DFT results

compound  symmetry  case  theory  result  measured
karrooite (MgTi2O5)  No. 63  -  PBE  cell length a 3.755 angstrom; lattice parameter b 9.814 angstrom; c 10.12 angstrom; crystal density 3.565 g/cm^3; average nearest-neighbor distance 1.900 angstrom; minimum first-shell distance around O 1.814 angstrom  a = 3.745, b = 9.728, c = 9.99 Å (diffraction, on the paper's own axes), density = 3.58 g/cm³
TaWMo2N4  P3m1  -0.5% uniaxial strain along [0001]  PBEsol  cell length a 2.853 angstrom; c 22.75 angstrom; crystal density 12.69 g/cm^3; average nearest-neighbor distance 2.169 angstrom; minimum first-shell distance around Mo 2.152 angstrom; longest Mo bond length in the first coordination shell 2.185 angstrom  -
ordered Cs0.5Li1.5S  No. 164  -  r2SCAN  cell length a 5.929 angstrom; crystal density 1.866 g/cm^3; average nearest-neighbor distance 2.495 angstrom; minimum first-shell distance around S 2.224 angstrom; longest S bond length in the first coordination shell 2.224 angstrom  -
awaruite (FeNi3)  -  -  PBEsol  cell length a 3.487 angstrom; crystal density 9.080 g/cm^3; average nearest-neighbor distance 2.466 angstrom; minimum first-shell distance around Fe 2.466 angstrom; longest Fe bond length in the first coordination shell 2.466 angstrom  a = 3.555 Å (L1_2)
MgZnNBr  R3m  at 1 GPa  r2SCAN+D3(BJ)  cell length a 3.332 angstrom; c 18.17 angstrom; crystal density 5.236 g/cm^3; average nearest-neighbor distance 2.272 angstrom; minimum first-shell distance around Zn 2.090 angstrom; longest Zn bond length in the first coordination shell 2.090 angstrom  -
NiZnGa4  C2/m  -1.5% biaxial strain in the (001) plane  PBEsol  cell length a 6.982 angstrom; lattice parameter b 4.010 angstrom; c 7.256 angstrom; crystal density 6.977 g/cm^3; average nearest-neighbor distance 2.429 angstrom; minimum first-shell distance around Zn 2.539 angstrom  -
HfSnSi2O8  No. 119  -3.6% biaxial strain in the (001) plane  PBE  cell length a 6.370 angstrom; c 6.216 angstrom; crystal density 6.337 g/cm^3; average nearest-neighbor distance 1.700 angstrom; minimum first-shell distance around Si 1.627 angstrom; longest Si bond length in the first coordination shell 1.637 angstrom  -
InCr2SbO6  No. 146  -  PBE+U  cell length a 5.446 angstrom; c 13.87 angstrom  -
L10 NiFe  No. 123  -0.75% uniaxial strain along [001]  PBE  cell length a 2.522 angstrom; c 3.548 angstrom; crystal density 8.431 g/cm^3; average nearest-neighbor distance 2.515 angstrom; minimum first-shell distance around Ni 2.515 angstrom; longest Ni bond length in the first coordination shell 2.522 angstrom  unstrained NiFe (tetrataenite, P4/mmm): a = 2.533, c = 3.582 Å (X-ray diffraction), density = 8.275 g/cm³ (calculated from cell)
LuYO3  P3m1  -1% biaxial strain in the (0001) plane  PBEsol  cell length a 3.547 angstrom; c 5.779 angstrom; crystal density 8.223 g/cm^3; average nearest-neighbor distance 2.209 angstrom; minimum first-shell distance around Lu 2.117 angstrom; strain component in the direction normal to (0001) 1.105 %  -
ZrTiN2  R-3m  -2.4% biaxial strain in the (0001) plane  PBE  cell length a 3.064 angstrom; c 15.60 angstrom; crystal density 6.560 g/cm^3; average nearest-neighbor distance 2.168 angstrom; minimum first-shell distance around Zr 2.256 angstrom; longest Zr bond length in the first coordination shell 2.256 angstrom  -
RuNiAl2  P4/mmm  -  LDA  cell length a 2.952 angstrom; c 5.627 angstrom; crystal density 7.239 g/cm^3; average nearest-neighbor distance 2.514 angstrom  -
rock salt LaS  -  -  PBE  cell length a 5.878 angstrom; crystal density 5.592 g/cm^3; average nearest-neighbor distance 2.939 angstrom; minimum first-shell distance around La 2.939 angstrom; longest La bond length in the first coordination shell 2.939 angstrom  a = 5.852 Å (fcc), density = 5660 kg/m³
ordered Ge0.375Si0.625  No. 38  -  r2SCAN  cell length a 3.904 angstrom; lattice parameter b 7.803 angstrom; c 11.02 angstrom; crystal density 3.544 g/cm^3; average nearest-neighbor distance 2.377 angstrom; minimum first-shell distance around Ge 2.388 angstrom  -
Ta3Nb3Ru2C4  No. 164  -2% uniaxial strain along [1-100]  PBE  cell length a 3.083 angstrom; c 18.70 angstrom; crystal density 11.42 g/cm^3; average nearest-neighbor distance 2.266 angstrom; minimum first-shell distance around Ru 2.746 angstrom; longest Ru bond length in the first coordination shell 3.140 angstrom  -
ordered W0.75Mo0.25O3  No. 123  -3% uniaxial strain along [001]  PBEsol  cell length a 7.624 angstrom; c 3.690 angstrom; crystal density 6.499 g/cm^3; average nearest-neighbor distance 1.874 angstrom; minimum first-shell distance around O 1.845 angstrom; longest O bond length in the first coordination shell 1.911 angstrom  -